Calculated properties

compound & symmetry & measured & functional & cell volume per atom [Å^3/atom] \\
\hline
SrGa$_{2}$Te$_{4}$ & #66 & volume 32.54 Å³/atom (diffraction) & DFT (r2SCAN) & 33.8 \\
Sc$_{4}$IrIn$_{3}$ & #123 & - & r²SCAN+rVV10 & 20.7 \\
Mo$_{16}$Ni$_{31}$Sn & #42 & - & DFT (r2SCAN) & 12.2 \\
β-cristobalite SiO2 & I-42d & SiO2 (P3221): volume 12.57 Å³/atom (diffraction) & hybrid DFT (HSE06) & 15.4 \\
YZrSn & #129 & - & r²SCAN+rVV10 & 26.0 \\
Ta$_{2}$N & #162 & - & DFT (r2SCAN) & 13.3 \\
Tl$_{4}$Bi & #166 & - & DFT (r2SCAN) & 30.7 \\
LuAl$_{7}$Te$_{16}$O$_{44}$ & #1 & - & r²SCANh & 14.7 \\
MnCo$_{5}$Ga$_{2}$ & #123 & - & DFT (r2SCAN) & 11.6 \\
K$_{2}$NiP$_{2}$ & #63 & volume 24.76 Å³/atom (diffraction) & DFT (r2SCAN) & 24.4 \\
NbPd$_{2}$Zn & #123 & - & DFT (r2SCAN) & 15.0 \\
Ba$_{2}$PtGa & #160 & - & r²SCAN+rVV10 & 37.3 \\
Mg$_{2}$Nb$_{2}$O$_{7}$ & #12 & - & DFT (r2SCAN) & 13.5 \\
Sr$_{3}$AgMg$_{8}$(PO$_{4}$)$_{8}$ & #2 & - & PBE0 & 13.7 \\
MgAgZn & #63 & - & DFT (r2SCAN) & 17.7 \\
Hf$_{2}$MoTl & #225 & - & DFT (r2SCAN) & 19.9 \\